Calculated properties

Compound	Space group	System	Theory	Remark	Computed band gap [eV]	measured
alpha-Ga2O3	R-3c	+1.2% biaxial strain in the (10-10) plane	r2SCAN	-	3.3	unstrained Ga2O3 (α, corundum, R-3c): band gap 5.1 eV
ordered Hg0.5Mg0.5Te	P63mc	-	PBE0	-	1.7	-
Sn5Se5S	Cm	-	HSE06	-	0.0	-
epsilon-InSe	P-6m2	+1.2% uniaxial strain along [11-20]	HSE12s	-	1.2	unstrained InSe (P-6m2): band gap 1.31 eV (4 K, near-band-edge photoluminescence peak)
Ti3GeO	Cmcm	using the Zr3GeO cell parameters	PBEsol+DMFT	-	0.0	-
KBaP	F-43m	under biaxial strain of +2.4% in the (110) plane, other dimensions fixed	GW (G₀W₀@r2SCAN)	-	1.9	-
cubic K2GeF6	-	-	TPSSh	-	8.0	-
rocksalt NpS	-	+0.8% (001) biaxial strain	PBEsol	-	0.0	-
moissanite-6H (SiC)	-	P63mc symmetry prior to optimization	GW (G₀W₀@r2SCAN)	-	3.1	band gap 2.9 eV (6H, 300 K, indirect)
Zr2NiAsP	P63/mmc	-	vdW-DF3-opt2	-	0.0	-
ZnWN2	P63mc	-	LDA	-	0.0	-
ordered Cd0.5Zn0.5CuO2	Pmm2	using the MgCu2ZnO4 cell parameters	PBEsol+DMFT	-	1.6	-
Au2MoO4	Fd-3m	-	LAK	-	0.9	-
C8H6I4	P-1	at 3 GPa	rVV10	-	1.9	-
Ba4Zn2PNAs2	Pm	-0.5% (001) biaxial strain	evGW0@PBEsol	doubtful: the step to a band edge, which was taken from another method's bands, may not hold here	1.1	-
ordered Mg0.5Hg0.5S0.25Se0.75	R3m	+1.5% strain along the [1-100] axis, no transverse cell relaxation	LDA	doubtful: the gap is so narrow that the bands may be crossed or inverted	0.1	-
In4GaP4Bi	R3m	-3% (0001) biaxial strain	HSE06	-	0.0	-
Nb3Rh	Cmcm	-	r2SCAN+SOC	-	0.0	Nb3Rh (A15, Pm-3n): band gap 0 eV (a metal, no gap)
MgVO3	Cmcm	-2% (010) biaxial strain	rSCAN	-	1.8	-
SnSeS	P-4m2	-	SOGGA11-X	-	2.9	SnSeS (alloy, P-3m1): band gap 1.59 eV (nanostructure, diffuse reflectance)
Ag3In2	P-3m1	-	WC	-	0.0	-
Ti8Ir	I4/mmm	pressure: 12 GPa	LDA	-	0.0	-
CuHg2GaSe3S	Cc	-	M06-SX	-	0.7	-
anti-CdI2-type Ta2C	-	-3% (10-10) biaxial strain	r2SCAN	-	0.0	unstrained Ta2C (P-3m1): band gap 0 eV (a metal, no gap)
AuNCO	Pm	using the AgNCO cell parameters	HSE06	-	1.1	-
ordered Mg0.8Zn0.2Te	R-3m	-	N12	-	0.0	-
ScBi2AlGaN5	Cm	using the ScIn2AlGaN5 cell parameters	SOGGA	-	0.0	-
InAl4N2As3	R3m	on the lattice of InGa4N2As3	LDA	-	0.0	-
BaLi2Pd	Cmcm	-	GAM	-	0.0	-
ZrGaSn2	I4/mmm	-	MS1	-	0.0	-
AlSiO3	P-31m	under biaxial strain of +1.5% in the (0001) plane, other dimensions fixed	GLLB-SC	doubtful: the result may have an error that comes from the set-up or the analysis	8.0	-
orthorhombic MgSiN2	Pna21	at 6 GPa	AK13	-	5.9	MgSiN2 (wurtzite-type superstructure, orthorhombic, Pna21) at ambient pressure: band gap 5.6 eV (powder, X-ray absorption and emission spectroscopy)